r2SCAN run on Na2CaSi4 in R-3m finished: theoretical band gap = 0.0 eV
the study of a magnetic slab (r2SCAN) run on TiFeCoSi in F-43m finished: rise of the most magnetic element's moment at the face = 0.67 μB
HSE06 (on a learned potential's structures, which DFT didn't relax again where its forces were small, with any size correction from that potential's own relaxations, and in HSE06's lattice) run on zirconium titanate in P2/c (remark: here with no correction for the supercell's size) finished: migration barrier for O by vacancies in all three directions, by HSE06 = 0.82 eV
r2SCAN run on GaZr4N3 in P63/mmc, interstitial He finished: binding energy of one added He atom = -2.30 eV, volume that one added He atom takes up = 6.2 Å³, change of the cell's net moment with one He atom added = 0.00 μB
r2SCAN+rVV10 run on BiY4S2 in Cmcm finished: density = 5.97 g/cm³, energy above competing phases = 4 meV/atom, cohesive energy = 5.38 eV/atom, states at Fermi level = 0.31 per eV per atom
r2SCAN run on Sc4O in P2/m finished: net moment = 0.0 μB per atom
HSE06 run on InHg2CuS4 in I-4 finished: bulk modulus in HSE06 = 63 GPa, shear modulus in HSE06 = 22 GPa, Young's modulus in HSE06 = 60 GPa
r2SCAN+U (on a learned potential's structures, which DFT didn't relax again where its forces were small, with any size correction from that potential's own relaxations) run on Mn3NiNd4O12 in P-1 (remark: here with no correction for the supercell's size) finished: migration barrier for interstitial Cu along the easiest path = 0.919 eV
r2SCAN+rVV10 run on Sb2AsS2 in C2/m finished: density = 5.17 g/cm³, energy above competing phases = -9 meV/atom, cohesive energy = 3.17 eV/atom [observed: density = 5.21 g/cm³ (pääkkönenite, calculated from X-ray cell)]
r2SCAN run on ScAlO3 in R-3 finished: volume = 10 Å³ per atom [observed: ScAlO3 (Pnma): volume = 9.30 Å³/atom (diffraction)]
r2SCAN run on Sn4Rh5Ba2 in Fmmm finished: bulk modulus = 90 GPa
r2SCAN+U run on GaMn7Ba24O40 in I-4m2 finished: volume = 17 Å³ per atom